First-principles data

When a (0 1 0)-oriented NiS4V2 surface (No. 12) (6.3 Å thin film) is calculated with DFT-PBEsol, the workfunction is 5.13 eV.
When Br substituting for Zn (site 1 of 2) in beta-ZnP2 (P21/c) (1 in 16) is calculated with r²SCAN+rVV10 (remark: doubtful: the moment doesn't fit the electron count, so bands are partly filled on this k-mesh), the calculated largest energy gap near the Fermi level is 0.867 eV and the calculated E_gap (HOMO-LUMO) is 0.000 eV. When undoped ZnP2 (beta, monoclinic, P21/c) is measured, the band gap is 1.6 eV (exciton optical spectroscopy).
When a neutral Rh monovacancy in MgRh2Si (No. 225) (cell size N_atoms = 32) is calculated with HISS, the D(E) averaged from about 0.4 eV below to about 0.4 eV above EF is 0.210 states/eV per atom.
We ran AM05 on CuPtTaZn (No. 216) and found that its calculated Eg is 0.00 eV.